When MnZnGe in P4/nmm is calculated with PBEsol (remark: not the ground state; without LO-TO splitting), the maximum zone-center phonon frequency (no LO-TO splitting) is 285 cm^-1.
When monoclinic Sb2Se3 in P21/m is calculated with PBEsol (remark: without LO-TO splitting), the maximum zone-center phonon frequency (no LO-TO splitting) is 211 cm^-1. In the lab, Sb2Se3 (Pnma) shows a highest zone-centre phonon of 213 cm⁻¹ (at 300 K, by Raman spectroscopy, on a single crystal).